Crystal & Space group & Theory & Result & measured \\
\hline
CaInAlF6 & P312 & r²SCAN & pressure coefficient of the band gap dE_g/dP -110 meV/GPa; theoretical band gap volume deformation potential 3.16 eV; theoretical V(∂Eg^dir/∂V) 2.91 eV; B 28.9 GPa & - \\
Ba3Bi2WO9 & P-3c1 & r²SCAN & pressure coefficient of the band gap dE_g/dP -38.8 meV/GPa; theoretical band gap volume deformation potential 4.05 eV; theoretical V(∂Eg^dir/∂V) 4.05 eV; B 104 GPa & - \\
quartz-type BPO4 & - & r²SCAN & pressure coefficient of the band gap dE_g/dP 63.9 meV/GPa; theoretical band gap volume deformation potential -6.04 eV; theoretical V(∂Eg^dir/∂V) -5.78 eV; B 94.6 GPa & BPO4 (I-4): bulk modulus 56 GPa (powder, high-pressure X-ray diffraction) \\
NaRuH2Cl8 & C2/m & r²SCAN+rVV10 & pressure coefficient of the band gap dE_g/dP -196 meV/GPa; theoretical band gap volume deformation potential 2.31 eV; theoretical V(∂Eg^dir/∂V) 1.07 eV; logarithmic derivative of the magnetic moment with respect to volume 0.22; B 11.8 GPa & - \\